r2SCAN+rVV10 gives cubic PbGe$_3$Te$_4$ [Pm$\bar{3}$m, No. 221] a crystal density of 6.82 g/cm³, an energy above the convex hull of competing phases of 99 meV/atom and a cohesive energy (E$_{coh}$) of 3.24 eV atom⁻¹.
r2SCANh gives monoclinic CaCo$_3$O(PO$_4$)$_3$ [P2$_1$/m, No. 11] a heat of formation of -2.17 eV atom⁻¹.
r2SCAN predicts that In2SeS2 [Cc] has a volume per atom of 27.4 A^3/atom.
r2SCAN+rVV10 gives a neutral Te-site vacancy ($\mathrm{V_{Te}}$) in tetragonal LiCd$_2$InTe$_4$ [I$\bar{4}$2m, No. 121] a vacancy-induced change in total magnetic moment of 0.00 μB.
r2SCAN predicts that orthorhombic InSbO$_3$(310) [Pna2$_1$, No. 33] (remark: may be polar) has a surface energy γ of 0.78 J m⁻².
r2SCAN gives orthorhombic NbVP(001) [Pnma, No. 62] a surface energy γ of 2.48 J m⁻².
r2SCAN gives cubic FeCo$_7$ [Fm$\bar{3}$m, No. 225] an RMS Fermi velocity v$_F$,rms of 5.97 10⁵ m/s, an a-axis plasma frequency of 7.06 eV, a Drude plasma frequency for E ∥ b of 7.06 eV and an intraband plasma frequency for c-axis polarisation of 7.06 eV.
r2SCAN gives TaP [I41md] a net magnetization of 0.00 μB/atom.
r2SCAN predicts that tetragonal Ba$_3$SnO$_5$ [I4/mcm, No. 140] has a crystal density of 6.10 g/cm³, an energy above the convex hull of competing phases of 111 meV/atom and a cohesive energy (E$_{coh}$) of 5.15 eV atom⁻¹.
r2SCAN predicts that rock-salt VH(331) has a vacuum work function of 4.13 eV.
r2SCAN+rVV10 predicts that NbSeS [P-3m1] (no spin) has a heat of formation of -1.10 eV atom⁻¹.
r2SCAN gives cubic TiGa$_3$ [Pm$\bar{3}$m, No. 221] a G-modulus of 29 GPa and an elastic modulus of 79 GPa.
r2SCAN gives cubic TiW(110) [Fd$\bar{3}$m, No. 227] a vacuum work function of 4.55 eV.
r2SCAN gives rhombohedral ScNbN$_2$ [R$\bar{3}$m, No. 166] a bulk modulus K of 270 GPa.
r2SCAN gives a neutral O vacancy in Ca2NiIrO6 [P21/c] (O-rich) an E$_{form}$ of 3.25 eV.
LDA predicts that Bi2Se3 [R-3m] has a heat of formation of -0.36 eV atom⁻¹. In experiments on it, the formation enthalpy is -0.2894 eV/atom (powder, 298 K, EMF of concentration cells).
HSE06+D3 predicts that rhombohedral InGeTe$_3$ [R$\bar{3}$, No. 148] has a net magnetization of 0.00 μB/atom.
r2SCAN predicts that orthorhombic LiPt$_2$Ge [Cmcm, No. 63] has an average formation energy E$_f$ for a vacancy set of 0.91 eV.
r2SCAN gives orthorhombic MgCoSi$_2$(010) [Cmcm, No. 63] (spin-restricted) a vacuum work function of 3.59 eV.
revTPSS gives interstitial C ($\mathrm{C_{i}}$) in half-Heusler DyPtBi (remark: 4f moments left out) a binding energy (BE) of one additional C atom of -3.64 eV, an effective volume of one added carbon atom of 7.2 Å3 and a change in total magnetic moment of the cell on adding one C atom of 0.00 μB.
r2SCAN gives rhombohedral Y$_2$Ni$_{16}$Zn [R3m, No. 160] a bulk modulus K of 171 GPa.
r2SCAN predicts that monoclinic Ti$_5$Rh$_6$Ge [P2/m, No. 10] has a volume per atom of 14.5 A^3/atom.
r2SCAN gives TaFePt6 [P4/mmm] a maximum local magnetic moment of 3.59 μB, a saturation magnetization of 0.00 T, a magnitude of the spin polarization at the Fermi level of 0.00 % and a min(E$_{non}$-FM) − E$_{FM}$ of -59 meV per magnetic atom.
r2SCAN gives orthorhombic DyMg$_2$In$_3$ [Cmmm, No. 65] a volume per atom of 23.4 A^3/atom.
r2SCAN gives hexagonal ZrBe$_2$(10$\bar{1}$1) [P6/mmm, No. 191] a vacuum work function of 3.68 eV.
the study of a defect (r2SCAN, against HSE06's band edges) predicts that interstitial O in Ca5Zr3F22 [P21212] has a formation energy of the defect with the Fermi level at mid-gap, under growth conditions that favour it of 3.57 eV and an interstitial formation energy at mid-gap (elemental reference) of 2.47 eV.
r2SCAN+rVV10 predicts that tetragonal AgCuHgSnSe$_4$ [I$\bar{4}$, No. 82] has a G-modulus of 16 GPa and an elastic modulus of 43 GPa.
r2SCAN gives alpha-quartz-type BeF$_2$ a net magnetization of 0.00 μB/atom.
r2SCAN gives orthorhombic ErTa$_3$C$_4$ [Cmmm, No. 65] a heat of formation of -0.70 eV atom⁻¹.
r2SCAN+rVV10 gives monoclinic InSe$_2$ [C2/m, No. 12] a crystal density of 5.78 g/cm³, an energy above the convex hull of competing phases of 49 meV/atom and a cohesive energy (E$_{coh}$) of 3.20 eV atom⁻¹.
HSE06 predicts that CaY2O4 [Pnma] (carriers: both) has a smallest vertical energy difference, up to 5 eV, between the electron band and the next band near the conduction band edge in HSE06 of 0.39 eV, a smallest principal hole effective mass (HSE06) of 1.70 mₑ, a maximum effective mass of holes over all directions with the HSE06 hybrid functional of 6.43 mₑ, an assured hole DOS mass m$_{dh}$ calculated with the HSE06 hybrid functional of 3.13 mₑ, a hole Fermi surface complexity factor (HSE06) of 1.3 and an assured N$_v$*K* for holes (HSE06) of 1.3.
DD-RSH-CAM with spin-orbit coupling predicts that clinopyroxene MgGeO3 [C2/c] has a calculated lowest direct band-to-band transition energy minus band gap in DD-RSH-CAM of 0.13 eV.